Simulation summary

* PbPd in #62, spin-orbit: if heavy: Eliashberg theory (on r2SCAN's linear response, with PBEsol's spin-orbit correction) r2SCAN superconducting coherence length in the clean limit, including any spin-orbit correction 1619 nm, λ$_{ep}$⟨(ħω)²⟩ 38 meV²
* Na2WMoO6 in Fm-3m: r2SCAN meta-GGA spectral width of the transparent region above the lowest plasmon frequency 1.42 eV, bandwidth of hyperbolic dispersion 0.00 eV, CIELAB chroma 82, L* 65, a* 24, CIE 1976 colour parameter b* 78
* AuAg$_{2}$Ge$_{2}$Si$_{3}$P$_{6}$ in #121, temperature: 900, bands: hse06, carriers: holes, doping: 19: r2SCAN's bands fitted to HSE06's (with spin-orbit coupling) input bandgap (HSE06+SOC) 0.77 eV
* CaMgZn2O4 in Pmn21: r2SCAN meta-GGA piezoelectric d coefficient for hydrostatic loading 2.3 pC/N, lowest principal piezoelectric d coefficient (E ∥ polar axis) -12.3 pC/N, largest shear component of the piezoelectric tensor d$_{ij}$ 30.9 pC/N, maximum thickness-shear electromechanical coupling coefficient k² 28.2 %
* In4Se2S in Pnnm, temperature: 300, bands: hse06, carriers: electrons, doping: 19: AMSET without the carriers' screening of phonons (r2SCAN's bands fitted to HSE06's, with spin-orbit coupling) n-type carrier mobility at 300 K computed with AMSET 263 cm2/V·s, electron mobility μ$_{e}$ at 300 K along the second-highest-mobility axis (AMSET) 218 cm2/V·s, ratio of POP to total scattering rate for electrons in the pristine crystal at T = 300 K 99 %, electron POP scattering rate at 300 K (undoped crystal) 43.2 per ps, AMSET-calculated mobility at 300 K for an electron concentration of 10¹⁹ cm⁻³ 212 cm2/V·s, electrical conductivity at an electron concentration of 10¹⁹ cm⁻³ and 300 K (AMSET) 339 S/cm
* Sn$_{2}$Ca$_{5}$Ge$_{2}$Te$_{3}$ in #123: r2SCAN meta-GGA calculated bandgap energy 0.00 eV
* Sc$_{2}$YN in #194: r2SCAN meta-GGA ΔH$_{f}$ -0.99 eV/atom
* LiCuAs3P in P21: r2SCAN+rVV10 D$_{calc}$ 4.75 g/cc, formation energy ΔE$_{cp}$ relative to the most competing phases 50 meV atom⁻¹, crystal binding energy relative to isolated atoms 3.28 eV/atom
* Cs$_{2}$Ge$_{2}$Te$_{5}$ in #198: r2SCAN+rVV10 D$_{calc}$ 4.54 g/cc, formation energy ΔE$_{cp}$ relative to the most competing phases 46 meV atom⁻¹, crystal binding energy relative to isolated atoms 3.00 eV/atom
* AlCa$_{2}$GeO$_{6}$ in #225: r2SCAN+rVV10 spin polarization of the current (negative for minority spin) 0.00 %, rms group velocity of electrons at the Fermi energy 2.65 10⁵ m/s, lowest plasma frequency ω$_{p}$ along any direction 2.59 eV, ρλ product 19.5 10⁻¹⁶ Ω m², ρ × λ (best axis) 19.5 10⁻¹⁶ Ω m², resistivity–mean free path product along the least favorable axis 19.5 10⁻¹⁶ Ω m²
* Al$_{4}$AgK$_{2}$RbO$_{8}$ in #19: HSE06 hybrid DFT calculated bandgap energy 4.39 eV
* α-NiS: HSE06 hybrid DFT calculated bandgap energy 2.17 eV [observed: band gap 0.15 eV (hexagonal NiAs-type, low-temperature phase, single crystal, optical reflectivity)]
* (221) AlGa$_{2}$Lu surface in #63: r2SCAN meta-GGA WF 4.14 eV
* (111) RbGe surface in #218: r2SCAN+rVV10 (remark: may be polar) surface energy per unit area 0.47 J m⁻²
* half-Heusler PbPtZr: r2SCAN meta-GGA D$_{calc}$ 12.14 g/cc, formation energy ΔE$_{cp}$ relative to the most competing phases -80 meV atom⁻¹, crystal binding energy relative to isolated atoms 5.61 eV/atom
* AlSb3O6 in P21: r2SCAN+rVV10 with the gap of HSE06, with independent particles film k at 193 nm 1.08, thin-film refractive index (n) at λ = 193 nm 2.22